Computed values

C34H54S2 (P-1) by HSE06+D3 -> mean electron mass 4.02 electron masses
monoclinic C₆H₆F₈O₆ (C2/c, monoclinic), at 1 GPa by DFT (LDA) -> mean electron mass 3.05 electron masses
trigonal RhC₆N₆H₃ (P-31m, trigonal), at the lattice parameters of CoC₆N₆H₃ by DFT-HSE06 (remark: doubtful) -> mean electron mass 2.41 electron masses
pyrite-type MgSe₂ (Pa-3, cubic) by rSCAN -> mean electron mass 0.67 electron masses
monoclinic In₂MgSe₂Te₂ (C2, monoclinic) by DFT-r2SCAN -> mean electron mass 0.19 electron masses
tetragonal yttrium tantalate (P-4m2, tetragonal) by mBJ (remark: doubtful) -> mean electron mass 0.97 electron masses
monoclinic MoS₄Te₂W₂ (Cm, monoclinic) by r2SCAN+rVV10 -> mean electron mass 0.65 electron masses
C22H12N2O2S (P-1), at 4 GPa by r2SCAN+D3(BJ) (remark: doubtful: the cell isn't fully relaxed) -> mean electron mass 3.57 electron masses
Pb2MoWO8 (I-4), on the lattice of Ba2MoWO8 by DFT-HSE06 -> mean electron mass 1.02 electron masses
monoclinic Al₃As₄In₃P₂ (Cm, monoclinic), at 1 GPa by DFT-r2SCAN -> mean electron mass 0.16 electron masses
CsTlNaYCl6 (F-43m) by DFT-PBEsol -> mean electron mass 0.59 electron masses
SrCu2O2 (I41/amd), +2% biaxial strain in the (100) plane by DFT-r2SCAN (remark: doubtful: two programs disagree under PBEsol) -> mean electron mass 1.29 electron masses
CO2 (P42/mnm), at 1.5 GPa by r2SCAN+D3(BJ) -> mean electron mass 0.74 electron masses
orthorhombic ordered HfSn₀.₅Si₀.₅O₄ (Imm2, orthorhombic) by DFT-PBEsol -> mean electron mass 0.39 electron masses
KIBr (Cm) by DFT-PBEsol (remark: doubtful) -> mean electron mass 0.32 electron masses
Ga2Al4P3Sb3 (P-4m2), -3.6% biaxial strain in the (001) plane, other dimensions held by TASK -> mean electron mass 0.26 electron masses
cubic strontium titanate, [001]–[110] shear strain: +1.5% by DFT (LDA) -> mean electron mass 0.54 electron masses [measured: SrTiO3 (Pm-3m): electron mass = 1.8 mₑ (roughly, a density-of-states mass, at light doping, below 9 K, from the electronic specific heat, on Nb-doped single crystals)]
rhombohedral hexalithium uranate (R-3m, rhombohedral), (0001) plane strained biaxially by +1% by DFT-HSE06 (remark: doubtful) -> mean electron mass 9.04 electron masses
triclinic C₁₄H₁₀B₂Cl₄O₄ (P-1, triclinic) by DFT (LDA) (remark: doubtful) -> mean electron mass 3.30 electron masses
orthorhombic ordered ZnSn₀.₅Ge₀.₅N₂ (Pmn2₁, orthorhombic), +2.25% (010) biaxial strain, out-of-plane dimension fixed by DFT-PBEsol -> mean electron mass 0.07 electron masses
monoclinic AlLu₂NbO₇ (Cm, monoclinic) by DFT-PBEsol (remark: doubtful) -> mean electron mass 2.69 electron masses
cubic AgBaCoH₆ (F-43m, cubic) by DFT-r2SCAN -> mean electron mass 1.11 electron masses
monoclinic BiLa₆S₆Sb (Cm, monoclinic) by DFT-r2SCAN -> mean electron mass 0.51 electron masses
triclinic C₄H₄GaI₃N₂ (P-1, triclinic), (010) plane strained biaxially by -2.4% by r2SCAN+D4 (remark: doubtful) -> mean electron mass 4.46 electron masses